Calculated properties

With MS0, we obtain for InGa3As2Sb2 (Amm2) (P = 4 GPa) a volume per atom of 25.6 Å³ per atom.
Calculations on Cu2Si (R-3m) with hybrid DFT (HSE06) yield a volume per atom of 13.3 Å³ per atom.
Calculations on rock-salt calcium monoselenide (Fm-3m) with DFT (PBEsol) yield a volume per atom of 25.4 Å³ per atom.
With rSCAN, we obtain for Sr3PbS (Pm-3m) a volume per atom of 36.7 Å³ per atom.
With MACE-MPA-0 (machine-learned potential), we obtain for HfV3N4 (Pmm2) a volume per atom of 9.4 Å³ per atom.
Calculations on Cd2HgMgSSe3 (Pm) with DFT (PBEsol) yield a volume per atom of 26.9 Å³ per atom.
As measured, MoS2 (R3m) at ambient pressure has a volume of 17.68 Å³/atom (diffraction). With HSE06+D3(BJ), we obtain for rhombohedral molybdenum(IV) sulfide (P = 4 GPa) a volume per atom of 15.7 Å³ per atom.
Calculations on ZnCd3Te4 (P-43m) with DFT (r2SCAN) yield a volume per atom of 33.5 Å³ per atom.
Calculations on BeHgZn2S4 (I-42m) with DFT (r2SCAN) yield a volume per atom of 19.4 Å³ per atom.
When unstrained AgAlO2 (P63/mmc) is measured, the volume is 11.09 Å³/atom (diffraction). Calculations on delafossite silver aluminum oxide (R-3m) (+0.5% (0001) biaxial strain) with LAK yield a volume per atom of 11.5 Å³ per atom.
With DFT (r2SCAN), we obtain for AgPbBr3 (P1) a volume per atom of 36.9 Å³ per atom.
Calculations on Cs2SrCaCl6 (Fm-3m) with PET-MAD-S 1.6 (machine-learned potential) yield a volume per atom of 33.9 Å³ per atom.